Computed values

- tetragonal ordered AgIn0.5Ga0.5 in P4/mmm, #123: r²SCAN+rVV10+SOC formation energy 0.0 eV/atom
- rock-salt SrS in Fm-3m: DFT (PBEsol) density 3.719 g/cm³, mean distance to the nearest neighbour 2.990 Å, lattice constant a 5.979 Å, mean distance from the Sr site to its 6 nearest neighbours 2.990 Å; vs measured: density 3.643 g/cm³, a = 6.02 Å